Compound & Space group & System & experiment & Functional & Remark & Result \\
\hline
BiSb2GaSe6 & Cm & sheet, 1 layer & - & r²SCAN+rVV10 & - & computed Eg^dir 0.942 eV \\
Ag1 Hg1 P1 S4 & #7 & - & band gap 2.63 eV (optical band gap) & DFT-HSE06 & - & computed widest band gap in the vicinity of the Fermi level 2.588 eV; computed gap between the highest occupied and lowest unoccupied levels 2.588 eV \\
Mn1 Zr4(110) surface & #87 & 11.0-Å-thick slab & - & DFT-PBEsol & - & computed band gap 0.0 eV \\
B1 Rb1 S3(001) surface & #14 & 11.2-Å-thick slab & - & HISS & - & VBM depth below vacuum 5.8 eV \\
Al1 Ba3 O5 & #140 & - & - & HISS & - & mean density of states in a window of roughly ±0.4 eV centred on EF 0.552 states/eV per atom \\
In2 N1 Sc6(111) surface & #225 & 10.3-Å-thick slab & - & r²SCAN+SOC & doubtful: it includes the strain energy of another functional's geometry & surface formation energy 1.3 J m-2 \\
TiWMoAl & F-43m & - & - & DFT (LDA) & doubtful: it includes the strain energy of another functional's geometry & E_f -0.1 eV per atom \\
Ge2 Hf2 Ti1 & #12 & - & - & TM & - & mean density of states in a window of roughly ±0.4 eV centred on EF 0.657 states/eV per atom \\
Ti4InC2P & P-6m2 & Mg substituting for Ti (site 2 of 2), 1 in 16 & - & DFT-PBEsol & - & ΔE_sub 2.4 eV \\
As2 In3 Sb1 & #186 & neutral As_Sb, 36-atom supercell, referenced to the pure elements & - & DFT-PBEsol & - & E_f -0.4 eV \\
Cl6 Cs2 Mn1(110) surface & #225 & 3.6-Å-thick slab & - & WC & - & electron affinity χ 4.6 eV \\
Ga1 La1 Pd2(10-10) surface & #166 & 7.6-Å-thick slab & - & HISS & - & computed band gap 0.0 eV \\
Ag1 Au1 Mn1(100) surface & #107 & 8.3-Å-thick slab & - & DFT-HSE06 & - & mean density of states in a window of roughly ±0.2 eV centred on EF 0.332 states/eV per atom; spin polarisation in the vicinity of the Fermi level -25.03 %; largest single-site spin moment (m_max) 4.584 μB \\
As1 Ga4 N2 P1(010) surface & #8 & 7.1-Å-thick slab & - & r²SCAN+D4 & - & computed band gap 1.1 eV \\
Br1 C1 Cl1 N2 Sr2 & #8 & S_Cl, sublattice concentration 1/6 & - & r²SCAN0 & - & computed widest band gap in the vicinity of the Fermi level 3.084 eV; computed gap between the highest occupied and lowest unoccupied levels 2.990 eV; M_tot per cell 1 μB; largest single-site spin moment (m_max) 0.513 μB \\
Cu1 In1 Mg1 Pt1(110) surface & #216 & 9.0-Å-thick slab & - & DFT-PBEsol & doubtful & vacuum work function 4.1 eV \\